PtHgIn [P3m1, No. 156] was studied in CHGNet 0.3.0 (machine-learned potential), where its volume equals 22.7 Å³/atom.
Within SevenNet-0 (machine-learned potential), CoNb3S6 [P6322] (-1.5% biaxial strain in the (0001) plane) is found to have a volume of 16.6 Å³/atom.
Sn3Si7C2 [P3m1, No. 156] (at 4 GPa) was studied in PBEsol, where its volume equals 19.9 Å³/atom.
Within CHGNet 0.3.0 (machine-learned potential), PdNiGe2 [P21/m, No. 11] (+3% biaxial strain in the (010) plane) is found to have a volume of 15.4 Å³/atom.
Within PBEsol, Li2SnSi [P63/mmc, No. 194] (at 2 GPa) is found to have a volume of 19.4 Å³/atom.
Within CHGNet 0.3.0 (machine-learned potential), silica (SiO2) [P6222, No. 180] (at 2 GPa) is found to have a volume of 13.8 Å³/atom. As measured, SiO2 (P6222) at ambient pressure has a volume of 13.23 Å³/atom (diffraction).
PbSi4C4Sn [P3m1] (+1.6% biaxial strain in the (0001) plane) was studied in rev-vdW-DF2, where its volume equals 15.4 Å³/atom.
Within PBE, LaTiAl2O6 [P-3m1, No. 164] is found to have a volume of 11.9 Å³/atom.
TiF2Br2 [Cmmm] (+2% biaxial strain in the (010) plane) was studied in PBE+D3(BJ), where its volume equals 25.3 Å³/atom.
MoC [F-43m] was studied in PBE, where its volume equals 12.9 Å³/atom.
Within PBEsol, Nb6CoCu [Pm-3, No. 200] is found to have a volume of 16.0 Å³/atom.
Within PET-OMAD-S (machine-learned potential), CaBe2Sb2 [P-3m1, No. 164] is found to have a volume of 21.5 Å³/atom.